formula  symmetry  theory  cell volume per atom [A^3/atom]  measured
thoreaulite (SnTa2O6)  -  hybrid DFT (HSE06)  13.0  SnTa2O6 (Cc): volume = 12.85 Å³/atom (diffraction)
rhombohedral CaMgS2  R-3m  r²SCAN+rVV10  20.1  -
monoclinic As2Te3  P2_1/c  r²SCAN+rVV10  30.9  As2Te3 (C2/m): volume = 28.35 Å³/atom (300 K, diffraction)
SrTi8Sn15O32  Cm  r²SCANh  15.3  -
monoclinic BaSr2I6  C2/c  r²SCAN+rVV10  45.2  -
monoclinic Na3MoN3  Cc  DFT (r2SCAN)  15.0  -
Sc4Bi3Se  R-3m  DFT (r2SCAN)  25.3  -
beta-tin Ge  I41/amd  r²SCAN+rVV10  18.4  Ge (Fd-3m): volume = 22.63 Å³/atom (298 K, diffraction)